Calculated properties

[PET-MAD-S 1.6 (machine-learned potential)] As3GaIn4N2 (No. 160): G_H = 33.46 GPa, E_Hill = 87.65 GPa, C11 = 124.5 GPa, C12 = 49.85 GPa, C13 = 46.50 GPa, C33 = 160.6 GPa
[rSCAN] As2PPd4SbSr2 (No. 99), +1.6% (100) biaxial strain: calculated bandgap = 0.00 eV
[MACE-MPA-0 (machine-learned potential)] Li2NbO6Sb (No. 38): average volume per atom = 14.9 A^3/atom
[PW91] KMgAs (P4/nmm), +1.5% biaxial strain in the (100) plane: average volume per atom = 28.3 A^3/atom
[GGA-PBE] MoO6W, sheet, biaxial in-plane strain ε = -0.75%: calculated bandgap = 0.00 eV
[LDA] SnS2, sheet, +3% biaxial strain in its plane (remark: without LO-TO splitting): ω_max(Γ) = 339 1/cm
[non-SCC DFTB (tight binding)] alpha-cristobalite SiO2 (P41212): bulk modulus = 16 GPa [experimental value: bulk modulus 16.4 GPa (Hill average of Brillouin-scattering elastic constants)]
[GGA-PBE] Fe2Co3Pd3 (P-4m2): average volume per atom = 13.0 A^3/atom